Calculated properties

According to r2SCAN, HPr4 (Pm-3m) has a volume of 28.9 Å³ per atom.
According to r2SCAN, NbIrGe (Pnma) has a volume of 15.6 Å³ per atom. Experiment gives it a volume of 15.52 Å³/atom (diffraction).